tetragonal ordered Cs0.5Rb0.5CaBi (No. 99) by MACE-MPA-0 (machine-learned potential) => bulk modulus 16 GPa
triclinic Ag3CuSi2Se6 (No. 1), at 1 GPa by r2SCAN meta-GGA => lowest optical phonon at the zone centre (negative if imaginary) 22.44 cm⁻¹
tetragonal PbSi4C5 (No. 82) by DFT (PBEsol) => long-wavelength refractive index (mean over directions) 2.939, birefringence (extraordinary less ordinary index) 0.020
hexagonal InTi2C (No. 194), -1.5% [0001] uniaxial strain by r2SCAN meta-GGA => mean transverse strain 0.240 %
triclinic Bi4MgO8 (No. 2), biaxially strained by -1% in the (001) plane by r2SCAN meta-GGA => volume 15.0 Å³ per atom
orthorhombic ordered In0.25Ga0.75Sb0.75As0.25 (No. 25), +1.5% strain along the [100] axis, no transverse cell relaxation by DFT (PBEsol) => energy relative to the unstrained cell 1.803 meV/atom, uniaxial stress, positive in tension 1.296 GPa
orthorhombic ordered Sc0.5In0.5N (No. 47) by r2SCAN meta-GGA => volume 12.1 Å³ per atom
tetragonal Pt2WMg (No. 123) by PET-OMat-S (machine-learned potential) (remark: without LO-TO splitting) => top optical phonon 277 cm⁻¹
hexagonal NaGeSb (No. 186) by r2SCAN-L => computed band gap 0.25 eV
L12 CuAu3, -1.5% [111] uniaxial strain by PET-OMAD-S (machine-learned potential) => volume 15.6 Å³ per atom [measured: unstrained CuAu3 (Pm-3m): volume = 15.58 Å³/atom (diffraction)]
Li2BrClF8 (P-4) by HSE06 hybrid DFT => computed band gap 5.14 eV
Ba3InO4F (I4/mcm) by DFT (PBEsol) (remark: without LO-TO splitting) => top optical phonon 591 cm⁻¹
rhombohedral TlYSe3 (No. 160) by rev-vdW-DF2 => lowest optical phonon at the zone centre (negative if imaginary) 19.94 cm⁻¹
monoclinic ordered SrZr0.5Ti0.5O3 (No. 12), biaxially strained by +1.6% in the (001) plane by DFT (PBEsol) => static permittivity 125.3
ZrMoS4 (Pm), -1.5% biaxial strain in the (001) plane by rVV10 => density of states within about 0.2 eV of the Fermi level 0.630 states/eV per atom, energy relative to the unstrained cell 5.677 meV/atom, mean in-plane stress, positive in tension -3.068 GPa
trigonal LiRbTeBr6 (No. 149) by PBEsol+D3 (remark: doubtful: it relaxed to a cell whose proportions differ from the given one's by over 8%) => mean electron mass 0.75 electron masses
trigonal ordered NbS0.75Se0.5Te0.75 (No. 156) by r2SCAN+rVV10 => density 6.046 g/cm³, mean distance to the nearest neighbour 2.617 Å, lattice constant a 3.488 Å, lattice constant c 26.29 Å, mean distance from the Nb site to its 6 nearest neighbours 2.633 Å
monoclinic MoRe2S5Se (No. 8) by r2SCAN meta-GGA (remark: doubtful: it includes the strain energy of another functional's geometry) => energy of formation -0.58 eV per atom
orthorhombic In2NP (No. 26) by r2SCAN meta-GGA => energy of formation -0.13 eV per atom
tetragonal Zn2Pb3Te5 (No. 119), at the lattice parameters of Hg3Zn2Te5 by DFT (PBEsol) => lowest optical phonon at the zone centre (negative if imaginary) -55.52 cm⁻¹
NaLiCdSnS3Se (P1) by r2SCAN meta-GGA => energy of formation -0.95 eV per atom
monoclinic ordered Mg0.25Zn0.75Se0.5S0.25Te0.25 (No. 6) by HSE06 hybrid DFT (remark: doubtful: it includes the strain energy of another functional's geometry) => energy of mixing from MgZn3Se3Te and MgZn3S3Te in the Amm2 structure 8.153 meV/atom
rhombohedral ordered Mg0.2Hg0.8S0.8Se0.2 (No. 160) by TPSSh => computed band gap 0.59 eV
cubic Bi3Rh4Mn4Sb (No. 215) by SevenNet-l3i5 (machine-learned potential) => volume 20.0 Å³ per atom
rhombohedral Li2RbAs (No. 166) by M06 => computed smallest direct gap 1.936 eV
rhombohedral Nb2B (No. 160) by MS-B86bl (remark: doubtful: it includes the strain energy of another functional's geometry) => energy of formation -0.26 eV per atom
In3As2Sb (P31m) by PET-OMat-S (machine-learned potential) => energy of formation -0.18 eV per atom
trigonal ZnCd2S2Te (No. 156) by BEEF-vdW => bulk modulus 44 GPa
tetragonal Ni6GeAs (No. 123), at the lattice parameters of Ni6SnAs by HSE12s => density of states within about 0.2 eV of the Fermi level 0.421 states/eV per atom
orthorhombic RuTa3 (No. 71) by HSE06 hybrid DFT => volume 16.7 Å³ per atom
trigonal ordered GeS0.5Se0.5Te (No. 156), at the lattice parameters of Hf2SSeTe2 by rVV10 => density of states within about 0.2 eV of the Fermi level 0.658 states/eV per atom
monoclinic SnHfSe4 (No. 8) by PBEsol0 => computed band gap 1.73 eV